DFT results

HfTi3O8 (space group C222), In-for-Ti substitution (site 1 of 2), on 1 of 9 sublattice sites by DFT (PBEsol) → lattice parameter a 5.449 Å, cell parameter along the b axis 10.01 Å, cell length c 5.407 Å, average bond length at the dopant site (6 nearest neighbors) 2.148 Å, atomic volume change ΔΩ/Ω0 2.642 %
Ta2NbCN2(010) slab (space group Amm2), 13.8-Å-thick slab by DFT (LDA) → work function φ 4.49 eV
indium(II) sulfide (space group P63/mmc), two-dimensional structure, layer count 4 by PET-OMAD-S+D3(BJ) (machine-learned potential) → energy of cleavage 0.48 J/m^2
MoReS2Se2 (space group Cm) by PBE+D3(BJ) → average layer spacing d_avg 6.168 Å
FeB, (010) film, about 7 Å thick by DFT (PBE) → lattice parameter a 3.991 Å, cell parameter along the b axis 5.403 Å, avg. NN distance rNN 1.932 Å, distance between the outermost atomic planes 5.819 Å
AgCu3O2 (space group R-3m) by PBEsol+U+D3 (remark: without LO-TO splitting) → highest Γ-point phonon frequency 640 cm-1
In3NAs2(11-20) slab (space group P3m1), 4.0-Å-thick slab by DFT (PBEsol) → IP 5.29 eV
lanthanum oxyselenide (space group P-3m1), neutral Se monovacancy, periodic cell with 30 atoms by DFT (PBEsol) → average displacement of first-nearest-neighbor atoms away from the defect site -0.014 Å, greatest distance moved by any host atom 0.022 Å
Sb2SeTe2 (space group R3m), two-dimensional structure, layer count 3 by HSE06@PBE → calculated minimum vertical band gap 0.316 eV; vs lab value: bulk Sb2SeTe2 (alloy, R-3m): band gap = 0.42 eV (98 K, FTIR)
hP12-WB2 (space group P63/mmc), P substituting for B (site 1 of 3), 1 in 32 by DFT (PBE) → DOS near EF (about ±0.4 eV) 0.280 states/eV per atom
Na3HF2(100) slab (space group C2/m), 10.0-Å-thick slab by PW91 → electron affinity 1.04 eV
Pb2SeS, sheet by DFT (r2SCAN) → IP 4.62 eV
InBNSb(11-20) slab (space group P3m1), 5.4-Å-thick slab by DFT (r2SCAN) (remark: doubtful: it includes the strain energy of another functional's geometry) → surface formation energy 0.41 J/m^2
Mo3SnTe8 (space group Pm), two-dimensional structure, layer count 2 by PBE+D3(BJ) → avg. NN distance rNN 2.776 Å, distance between the outermost atomic planes 25.18 Å, average layer spacing d_avg 13.89 Å
BaZnPF (space group P4/nmm) by PET-MAD-S 1.6+D3(BJ) (machine-learned potential) → volume 19.9 Å³ per atom; vs lab value: volume = 20.42 Å³/atom (293 K, diffraction)
PdAg3 (space group P-6m2) by DFT (PBEsol) → DOS near EF (about ±0.2 eV) 0.360 states/eV per atom, ⟨vF⟩ 8.739 10⁵ m/s
GeSi2(001) slab (space group C2/c), H-terminated 16.2 Å slab by DFT (r2SCAN) → IP 4.56 eV
anhydrous lithium hydroxide (space group P4/nmm), two-dimensional structure, 1 layer thick by r²SCAN+D4 → electron affinity 0.71 eV
Nb2SC (space group Imm2) by DFT (PBE) → DOS near EF (about ±0.2 eV) 0.217 states/eV per atom, ⟨vF⟩ 3.034 10⁵ m/s, modulus of rigidity (Hill average) 153.2 GPa, VRH Young's modulus 373.9 GPa
Sc4In3N7 (space group C2/m), Pb-for-In substitution (site 1 of 2), 8.33% Pb substitution by DFT (r2SCAN) → net magnetic moment of the simulation cell (spin only) 1 μB, maximum spin magnetic moment on a single atom 0.149 μB
RuNiAl2 (space group P4/mmm), (110) surface, 10.5 Å film by DFT (LDA) (remark: doubtful: it includes the strain energy of another functional's geometry) → surface formation energy 2.31 J/m^2
Mg2CdC3N6 (space group C2/m) by DFT (PBEsol) → static k value 9.7
tetragonal silver gallium disulfide by DFT (PBE) → calculated minimum vertical band gap 0.839 eV; vs lab value: band gap = 2.7 eV
Sn2Pb6Se5Te2S (space group Pm) by hybrid DFT (HSE06) (remark: doubtful: it includes the strain energy of another functional's geometry) → excess enthalpy over a mechanical mixture of Pm Sn2Pb6Se5Te3 and Pm Sn2Pb6Se5S3 2.959 meV per atom